Q: What does r2SCAN give for HgPb2I3Cl [Cm]?
A: The mean atomic volume is 48.6 A^3/atom.

Task: estimate the PBEsol result for BaAlZn2 [Fm-3m].
Answer: mean atomic volume 22.4 A^3/atom

Task: estimate the PBEsol result for CdAlInGeSbAs3 [P1].
Answer: mean atomic volume 26.6 A^3/atom

Q: What does PBEsol give for W3ZrTi2N6 [P4/mmm]?
A: The mean atomic volume is 10.0 A^3/atom.

Task: estimate the non-SCC DFTB (tight binding) result for 15R-SiC.
Answer: mean atomic volume 10.5 A^3/atom
As measured, SiC (P3m1) has a volume of 10.35 Å³/atom (diffraction).

Task: estimate the LDA result for Ti2Bi5O12 [C2/m].
Answer: mean atomic volume 13.8 A^3/atom

Task: estimate the HSE06 result for YCo2SiAs [Fmm2] (remark: doubtful).
Answer: mean atomic volume 15.5 A^3/atom

Q: What does HSE06 give for HfSnSi2O8 [I-4m2]?
A: The mean atomic volume is 10.6 A^3/atom.

Q: What does rigid-ion Morse (force field) give for CaO [P63/mmc] (-0.75% biaxial strain in the (0001) plane)?
A: The mean atomic volume is 13.6 A^3/atom.
Measurements on unstrained CaO (Fm-3m) find a volume of 13.95 Å³/atom (298 K, diffraction).

Q: What does r²SCAN+D3(BJ) give for Hg3Zn2Te5 [I-4m2] (-1.2% axial strain in the [001] direction)?
A: The mean atomic volume is 31.9 A^3/atom.

Task: estimate the LDA result for Mg3BN3 [P4/mmm].
Answer: mean atomic volume 10.5 A^3/atom
Measurements on Mg3BN3 (P63/mmc) find a volume of 12.46 Å³/atom (diffraction).

Task: estimate the HSE06 result for SrAuH3 [R3m].
Answer: mean atomic volume 14.6 A^3/atom